{"formula": "Ca2ScTaO6", "sg": "Fm-3m", "xc": "GGA-PBEsol", "V/N [A^3/atom]": 13}
{"formula": "AgPbAsS3", "sg": "P21/c", "xc": "GGA-PBEsol", "V/N [A^3/atom]": 22, "measured": "volume = 22.90 Å³/atom (diffraction)"}